First-principles data

Q: What does DFT (PBEsol) give for Fe2PtPd3Ni2 intermetallic [Amm2] (+1.2% [010] uniaxial strain)?
A: The magnetic moment is 1.1 μB per atom.

Task: estimate the DFT (PBEsol) result for the cesium gold aluminum iodide Cs2AuAlI6 [P4/mmm] (remark: doubtful: it includes the strain energy of another functional's geometry).
Answer: formation energy -1.0 eV per atom

Q: What does DFT (PBEsol) give for α-Ge3N4?
A: The calculated smallest direct gap is 2.233 eV.

Q: What does DFT (PBEsol) give for Pt3IrGe2Si2 [Pm] (-1.5% biaxial strain in the (010) plane)?
A: The density of states within about 0.2 eV of the Fermi level is 0.237 states/eV per atom, the energy relative to the unstrained cell is 4.774 meV/atom and the mean in-plane stress, positive in tension is -3.434 GPa.

Task: estimate the DFT (PBE) result for spherocobaltite (CoCO3).
Answer: lowest optical phonon at the zone centre (negative if imaginary) 161.4 cm⁻¹

In the lab, SiC (24-layer polytype, R3m) shows a volume of 10.37 Å³/atom (diffraction).
Task: estimate the DFT (PBE) result for SiC [P-6m2].
Answer: volume 9 Å³ per atom

Q: What does DFT (PBE) give for stannite Cu2CdSnTe4?
A: The volume is 31 Å³ per atom.

Task: estimate the r2SCAN meta-GGA result for La3LuO6 [P3m1].
Answer: calculated band gap 4.3 eV